Calculated properties

At the WC level, hexagonal close-packed Re shows an average volume per atom of 14.6 Å^3/atom. In experiments on it, the volume is 14.71 Å³/atom (diffraction).
At the GGA-PBE level, ZrMoN2 (space group R-3m) shows an average volume per atom of 11.1 Å^3/atom.
At the AM05 level, CuAsSe2 (space group R3m) shows an average volume per atom of 24.4 Å^3/atom.
According to GGA-PBE, alpha-Ta2C (space group P-3m1) has an average volume per atom of 14.0 Å^3/atom. Experimentally, it has a volume of 13.77 Å³/atom (293 K, diffraction).
According to GGA-PBEsol, AgCuIn (space group Cm) (+1% biaxial strain in the (001) plane) has an average volume per atom of 16.5 Å^3/atom.
According to MACE-MPA-0 (machine-learned potential), Ba3PbTa2O9 (space group P6_3/mmc) has an average volume per atom of 17.3 Å^3/atom.
At the vdW-DF-C09 level, calcite-type AlBO3 (-1.5% (0001) biaxial strain) shows an average volume per atom of 7.8 Å^3/atom. Measurements on unstrained AlBO3 (R-3c) find a volume of 7.91 Å³/atom (diffraction).
According to GFN1-xTB (tight binding), InGa3N3As (space group P3m1) has an average volume per atom of 16.4 Å^3/atom.
At the GGA-PBEsol level, Lu4PdGe8 (space group Pmm2) (at a pressure of 5 GPa) shows an average volume per atom of 18.1 Å^3/atom.
According to PET-OMat-S (machine-learned potential), CoNi3Si8 (space group Pmmm) (at a pressure of 5 GPa) has an average volume per atom of 12.7 Å^3/atom.
At the PET-OMAD-S (machine-learned potential) level, LiAg3O2 (space group Ibam) shows an average volume per atom of 13.6 Å^3/atom. Experimentally, it has a volume of 14.10 Å³/atom (diffraction).
According to SevenNet-0 (machine-learned potential), HfTiSi2O8 (space group I-4) has an average volume per atom of 9.5 Å^3/atom.